First-principles data

[r2SCANh] FeNaO₂ (Pna2₁): net moment = 0.00 μB/atom; vs observed: FeNaO2 (R-3m): saturation moment per atom 1.25 μB (in a saturating field, pulsed-field magnetization to 25 T)
[DFT (r2SCAN)] FeThGe (I4₁md): net moment = 0.00 μB/atom
[DFT (r2SCAN)] FeIBr₂ (C2/c): net moment = 0.00 μB/atom
[DFT (r2SCAN)] Al₂SiCN₂ (R3m): net moment = 0.00 μB/atom